Calculated properties

| Formula | Symmetry | System | Method | Remark | Result | experimental value |
|---|---|---|---|---|---|---|
| TaAg$_2$ | Cmcm | - | DFT-PBEsol | - | lowest optical-branch frequency at the BZ center (negative for an imaginary mode) 58.07 cm⁻¹; electron-phonon coupling constant λ 0.382; electron mean free path at room temperature 4.518 nm | - |
| BaPtSn$_2$Si | I4mm | - | MS1 | - | formation enthalpy -0.7 eV atom⁻¹ | - |
| Y3Ru2Cd | P4/mmm | - | PET-OMat-S (machine-learned potential) | - | single-crystal elastic constant C44 28.57 GPa; VRH Poisson's ratio 0.321; polycrystalline longitudinal sound velocity 3.962 km/s; shear sound speed (polycrystalline) 2.036 km/s; Debye temperature Θ$_D$ from the average sound velocity 241.7 K | - |
| CaInVF6 | P312 | -1.5% uniaxial strain along [0001] | r2SCAN+rVV10 | - | largest single-site spin moment (m$_{max}$) 1.646 Bohr magnetons | - |
| NbSn3S7Se | P3m1 | - | TPSS | - | density of states within about 0.4 eV of the Fermi energy 0.202 states/eV per atom | - |
| ordered Al$_{0.25}$In$_{0.5}$Ga$_{0.25}$Te$_{0.5}$Se$_{0.25}$S$_{0.25}$ | Cm | - | optB86b-vdW | - | hole conductivity effective mass (directional harmonic mean) 0.419 m0 | - |
| SrAgZn$_2$Ga | Imm2 | - | DFT-HSE06 | - | theoretical energy band gap 0.0 eV | - |
| GeSi2 | I-4m2 | +2.4% uniaxial strain along [001] | DFT-r2SCAN | - | cell length a 3.875 Å; c lattice constant 16.89 Å; theoretical density 3.374 g cm⁻³; mean nearest-neighbor separation 2.388 Å; shortest Ge–X distance (X in the first shell) 2.403 Å; distance from germanium to the furthest atom in its first coordination sphere 2.407 Å | - |
| BiPTe2S | P2/m | - | rVV10 | - | polycrystalline shear modulus in the Voigt-Reuss-Hill approximation 19.65 GPa; Young's modulus E in the Hill approximation 49.55 GPa; VRH Poisson's ratio 0.261 | - |
| ZrPdTe$_4$ | P$\bar{3}$m1 | - | DFT-r2SCAN | doubtful | unscreened plasma energy averaged over polarisation directions 1.985 eV; intraband plasma energy for polarisation parallel to the basal plane 1.982 eV; Drude plasma frequency for light polarized along c 1.992 eV | - |
| TiMoGe2Si2 | C2 | - | r2SCAN+rVV10+SOC | - | volume per atom 14 Å³/atom | - |
| ordered KAuSe$_{1.5}$S$_{0.5}$ | Amm2 | - | SevenNet-0 (machine-learned potential) | - | polycrystalline shear modulus in the Voigt-Reuss-Hill approximation 5.79 GPa; Young's modulus E in the Hill approximation 15.37 GPa; highest Γ-point phonon frequency of the simulation cell 253.4 cm⁻¹; alloy formation enthalpy from the P4/mbm parent compounds KAuSe$_2$ and KAuS$_2$ -0.596 meV per atom; VRH Poisson's ratio 0.327; polycrystalline longitudinal sound velocity 2.031 km/s | - |
| ordered HgS$_{0.75}$Te$_{0.25}$ | Cm | - | DFT-r2SCAN | - | formation enthalpy -0.2 eV atom⁻¹ | - |
| SrAg$_6$F$_8$ | R$\bar{3}$ | - | DFT-r2SCAN | - | theoretical energy band gap 1.2 eV | - |
| CuCdHgAs$_2$O$_8$ | P1 | - | DFT-r2SCAN | - | highest Γ-point phonon frequency of the simulation cell 846.6 cm⁻¹; largest single-site spin moment (m$_{max}$) 0.690 Bohr magnetons | - |
| Na$_2$PH | I4mm | - | DFT (LDA) | - | hole conductivity effective mass (directional harmonic mean) 0.458 m0 | - |
| ZrIr$_2$In | Fm$\bar{3}$m | - | DFT (LDA) | - | formation enthalpy -0.6 eV atom⁻¹ | - |
| Fe$_2$Al$_3$ | P$\bar{3}$m1 | - | DFT (LDA) | - | volume per atom 14 Å³/atom | - |
| α-Zn2V2O7 | C2/c | +0.75% shear strain between [010] and [100] | DFT-PBEsol | - | ε$_s$ 10 | unstrained Zn2V2O7 (C2/c): static permittivity = 9.67 (polycrystal, microwave dielectric measurement) |
| ordered Zr$_{0.5}$Ti$_{0.5}$VN$_2$ | Pmmm | - | SevenNet-l3i5 (machine-learned potential) | - | K$_0$ 218 GPa | - |
| Ba5MgS6 | C2/m | - | r2SCAN+D3(BJ)-ATM | doubtful | m$_e$* 0.48 m0 | - |
| ZnCd4S2Se3 | R3m | -1% biaxial strain in the (0001) plane | DFT-HSE06 | - | theoretical energy band gap 1.5 eV | - |
| MnAl | Pm$\bar{3}$m | biaxial ε$_∥$ = +2%, (111) plane | SCAN+rVV10 | - | density of states within about 0.2 eV of the Fermi energy 0.519 states/eV per atom; mean Fermi velocity ⟨v$_F$⟩ 5.169 10⁵ m/s; spin polarization P close to the Fermi level -48.17 %; largest single-site spin moment (m$_{max}$) 3.392 Bohr magnetons; ΔE vs. the undeformed cell 12.65 meV per atom; ⟨σ$_∥$⟩ (tension positive) 6.775 GPa | unstrained MnAl (τ, P4/mmm): ordered moment = 1.94 μB (for Mn) |
| LaAlSe$_2$ | P2$_1$ | - | DFT-r2SCAN | without LO-TO splitting | top zone-centre optical mode 322 cm⁻¹ | - |
| Cu2HgGeS2Te2 | C2 | +2% biaxial strain in the (010) plane | PET-OMat-S (machine-learned potential) | - | ΔE vs. the undeformed cell 3.558 meV per atom; ⟨σ$_∥$⟩ (tension positive) 1.118 GPa | - |
| MgNi$_2$In | P4/mmm | - | PET-OMat-S (machine-learned potential) | - | K$_0$ 107 GPa | - |
| InSnF$_5$ | Immm | biaxial ε$_∥$ = -0.75%, (001) plane | DFT-PBEsol | - | theoretical energy band gap 1.8 eV | - |
| In$_6$AlP$_4$As$_3$ | R3m | - | DFT-HSE06 | - | volume per atom 26 Å³/atom | - |
| Zr$_3$TaNi$_2$ | Fmm2 | - | DFT (LDA) | - | density of states within about 0.2 eV of the Fermi energy 0.955 states/eV per atom | - |
| Sb$_2$S$_5$ | C2/c | - | MACE-MPA-0 (machine-learned potential) | - | volume per atom 27 Å³/atom | - |
| MgZrRuAg | P4mm | in the unit cell of MgZrRuRh | DFT-r2SCAN | - | ρ$_{0λ}$ within the basal plane 15.56 10⁻¹⁶ Ω m²; ρ × λ parallel to the c axis 10.07 10⁻¹⁶ Ω m² | - |
| tetragonal ZrO$_2$ | - | uniaxial strain ∥ [001]: -2% | DFT-r2SCAN | - | volume per atom 11 Å³/atom | unstrained ZrO2 (P42/nmc): volume = 11.13 Å³/atom (diffraction) |